DFT results

Experiment gives unstrained NbC (Fm-3m) a volume of 11.16 Å³/atom (diffraction). At the DFT-r2SCAN level, cubic niobium monocarbide ((110) plane strained biaxially by +1.6%) shows a volume per atom of 11.5 A^3/atom.
At the DFT-PBEsol level, Rh2FeHf3 (P4/mmm, no. 123) shows a volume per atom of 16.3 A^3/atom.
According to DFT-r2SCAN, IrPt5 (C2/m) has a volume per atom of 15.1 A^3/atom.
In the lab, C6H7NO3 (P21/m) at ambient pressure shows a volume of 9.54 Å³/atom (200 K, diffraction). At the r2SCAN+rVV10 level, C6H7NO3 (P2_1/m, no. 11) (at a pressure of 6 GPa) shows a volume per atom of 7.3 A^3/atom.
In the lab, Ta2O5 (Pmmm) shows a volume of 12.73 Å³/atom (diffraction). According to DFT-PBEsol, B-Ta2O5 (C2/c) has a volume per atom of 12.0 A^3/atom.
As measured, C3S8 (P-1) at ambient pressure has a volume of 20.98 Å³/atom (diffraction). At the rVV10 level, C3S8 (P-1, no. 2) (at a pressure of 4.5 GPa) shows a volume per atom of 17.4 A^3/atom.
Experimentally, Pb2GeS4 (P21/c) has a volume of 25.22 Å³/atom (diffraction). According to DFT-HSE06, Pb2GeS4 (P2_1/m, no. 11) has a volume per atom of 25.8 A^3/atom.
At the vdW-DF2 level, CsCl-type cesium bromide ((110) plane strained biaxially by -0.8%) shows a volume per atom of 42.7 A^3/atom.
At the DFT-r2SCAN level, PbCdSn2Se4 (Imma) shows a volume per atom of 26.8 A^3/atom.
At the DFT-PBEsol level, CsGeBiI6 (P-31c, no. 163) shows a volume per atom of 49.1 A^3/atom.
According to SCAN, Ge2Te5 (C2/m, no. 12) has a volume per atom of 32.2 A^3/atom.
At the DFT-PBEsol level, SnTi2Pb3O9 (Cm, no. 8) (-1.5% [001] uniaxial strain) shows a volume per atom of 12.7 A^3/atom.
At the DFT-r2SCAN level, InSc2O (R-3m, no. 166) (at a pressure of 3 GPa) shows a volume per atom of 16.4 A^3/atom.
According to vdW-DF, TiHf2GeO8 (Cmmm, no. 65) has a volume per atom of 11.9 A^3/atom.
According to MACE-MPA-0 (machine-learned potential), GaInCu4Zr10 (Cmmm, no. 65) (at a pressure of 15 GPa) has a volume per atom of 17.4 A^3/atom.
According to MS1, AlIr2Nb (Fm-3m, no. 225) has a volume per atom of 15.1 A^3/atom.
At the OFR2 level, CaRb2F2I2 (I4/mmm, no. 139) shows a volume per atom of 28.2 A^3/atom.
According to DFT-PBEsol, Rb2UBr6 (Fm-3m) (+1.5% biaxial strain in the (001) plane) has a volume per atom of 36.0 A^3/atom.
At the MS-B86bl level, PdErAs (F-43m, no. 216) shows a volume per atom of 21.0 A^3/atom.
At the DFT-r2SCAN level, Al3NiPt2 (R3m, no. 160) shows a volume per atom of 16.4 A^3/atom.
At the DFT-HSE06 level, SnCaS3 (Cmcm, no. 63) shows a volume per atom of 21.6 A^3/atom.
At the r2SCAN+rVV10 level, SnPbCd2Br4I4 (P-1) (+1.5% biaxial strain in the (100) plane) shows a volume per atom of 36.2 A^3/atom.
According to SevenNet-0 (machine-learned potential), VCr2CdO6 (R3, no. 146) has a volume per atom of 11.0 A^3/atom.
According to r2SCAN+D3(BJ), SnHf2S2Se4 (P3m1, no. 156) (at a pressure of 2 GPa) has a volume per atom of 23.1 A^3/atom.
According to MACE-MPA-0+D3(BJ) (machine-learned potential), SnGe5Se12 (C2) (+1% uniaxial strain along [100]) has a volume per atom of 28.7 A^3/atom.
At the SOGGA level, InCd2AuSe4 (Cm, no. 8) shows a volume per atom of 27.2 A^3/atom.
According to DFT-PBEsol, Ag2CdGeTe3S (P1) (P1 order with 50% unlike pairs) has a volume per atom of 28.7 A^3/atom.
At the vdW-DF-cx level, HgHfS2 (R-3m, no. 166) shows a volume per atom of 22.6 A^3/atom.
At the DFT-r2SCAN level, KCO2H (Cmcm, no. 63) shows a volume per atom of 13.6 A^3/atom.
According to MACE-MPA-0 (machine-learned potential), Au2Ag2Ga (P4/mbm) has a volume per atom of 19.3 A^3/atom.
According to DFT-PBEsol, Zn2V3 (I4/mmm, no. 139) (+1% [110] uniaxial strain) has a volume per atom of 13.0 A^3/atom.
According to DFT-r2SCAN, Nb2CaO5 (Pmmn, no. 59) has a volume per atom of 13.7 A^3/atom.